[DFT (r2SCAN)] Fr₃RbAg₄ [Pmmm, No. 47]: calculated energy band gap = 0.0 eV
[TPSS] CsKCa₂P₂ [P4mm, No. 99]: calculated energy band gap = 1.6 eV
[DFT-PBEsol] NbRu₃O₈ [C2/m, No. 12], +2% biaxial (001) strain at constant perpendicular cell length: calculated energy band gap = 0.0 eV
[hybrid DFT (HSE06)] Pb₇Bi₂ [P-31m, No. 162], -2.4% biaxial (0001) strain at constant perpendicular cell length: calculated energy band gap = 0.0 eV
[DFT (r2SCAN)] ordered In₀.₇₅Ga₀.₂₅Lu [P4/mmm, No. 123]: calculated energy band gap = 0.0 eV
[BLYP+D3] stannite Cu2CdGeSe4 [I-42m], -1.2% uniaxial strain along [110]: calculated energy band gap = 0.0 eV [measured: unstrained Cu2CdGeSe4 (I-42m): band gap 1.14 eV (powder, external quantum efficiency edge)]
[hybrid DFT (HSE06)] Sr₆AsP₂At₃ [C2/m, No. 12], under uniaxial strain of -1% in the [100] direction: calculated energy band gap = 2.2 eV
[hybrid DFT (HSE06)] Pb₃MoO₆ [C2/m, No. 12], -1% isotropic strain within the (001) plane: calculated energy band gap = 2.0 eV
[hybrid DFT (HSE06)] D023 Pd₃In: calculated energy band gap = 0.0 eV
[hybrid DFT (HSE06)] Ir3NiSi2 [I-42d]: calculated energy band gap = 0.0 eV
[hybrid DFT (HSE06)] Ti3Al [P63/mmc], -2.4% biaxial strain in the (10-10) plane: calculated energy band gap = 0.0 eV [measured: unstrained Ti3Al (P63/mmc): band gap 0 eV (metallic, no gap)]
[RS-DDH] zirconium(IV) molybdate [C2/m, No. 12], under uniaxial strain of -1.6% in the [001] direction: calculated energy band gap = 4.8 eV
[hybrid DFT (HSE06)] Cu₂SnTe₃ [Imm2, No. 44], +1.5% isotropic strain within the (010) plane (remark: doubtful): calculated energy band gap = 0.2 eV
[HISS+SOC] Zr3TiC2Sn2 [P3m1]: calculated energy band gap = 0.0 eV
[HSE06+D3] auric chloride [P2₁/c, No. 14], at 0.5 GPa: calculated energy band gap = 2.5 eV
[hybrid DFT (HSE06)] SrMnZnAs [P4/nmm, No. 129]: calculated energy band gap = 0.0 eV
[DFT-PBEsol] BaCoBi₂ [Cmcm, No. 63], NM calculation: calculated energy band gap = 0.0 eV
[hybrid DFT (HSE06)] HgInGa₄Te₈ [P-42m, No. 111]: calculated energy band gap = 0.0 eV
[HSE06@PBE] hexagonal boron nitride, -4.5% biaxial (0001) strain at constant perpendicular cell length: calculated energy band gap = 5.2 eV [measured: unstrained BN (hexagonal, P63/mmc): band gap 6.4 eV (approximate)]
[DFT-PBEsol] NiSeS [P2₁3, No. 198]: calculated energy band gap = 0.0 eV
[GW (G0W0 from HSE06)] Al₃SbO₇ [R3m, No. 160], in the Al₃PO₇ lattice: calculated energy band gap = 4.6 eV
[vdW-DF] CoNi₃Si₈ [Cmmm, No. 65], +2.25% isotropic strain within the (010) plane: calculated energy band gap = 0.0 eV
[DFT (LDA)] Cu₂InGa₄ [C2/m, No. 12]: calculated energy band gap = 0.0 eV
[DD-r2SCANH] C₄HN₅ [P2₁/c, No. 14], +1.6% isotropic strain within the (010) plane: calculated energy band gap = 7.0 eV